First-principles data

## ScAlN2 (space group P4/mmm), +2% biaxial strain in the (001) plane, other dimensions held
DFT (PBE) results
theoretical bandgap energy: 0.80 eV

## CdSnO2 (space group P4/nmm, #129), at p = 1.5 GPa
PBE+D3(BJ) results
theoretical bandgap energy: 1.02 eV

## PbSiO3 (space group Cmcm, #63)
rev-vdW-DF2 results
theoretical bandgap energy: 0.69 eV

## ScGaZnO4 (space group R3m, #160), using the InGaZnO4 cell parameters
DFT (r2SCAN) results
theoretical bandgap energy: 2.81 eV

## BN (space group P-6m2, #187)
GW (G₀W₀@PBE) results
theoretical bandgap energy: 5.99 eV
lab value: optical gap = 6.04 eV (deep-UV cryogenic micro-photoluminescence of the exciton)

## rutile TiO2 (space group P42/mnm, #136), +2.4% [001] uniaxial strain
DFT (PBEsol) results
theoretical bandgap energy: 1.75 eV
lab value: unstrained TiO2 (rutile, P42/mnm): band gap = 3.0 eV (direct)

## A15 Mo3Ga (space group Pm-3n), at 1.5 GPa
DFT (LDA) results
theoretical bandgap energy: 0.00 eV
lab value: Mo3Ga (Pm-3n) at ambient pressure: band gap = 0 eV (a metal, no gap)

## Hf2ZrSe6, ultrathin sheet
DFT (PBEsol) results
theoretical bandgap energy: 0.37 eV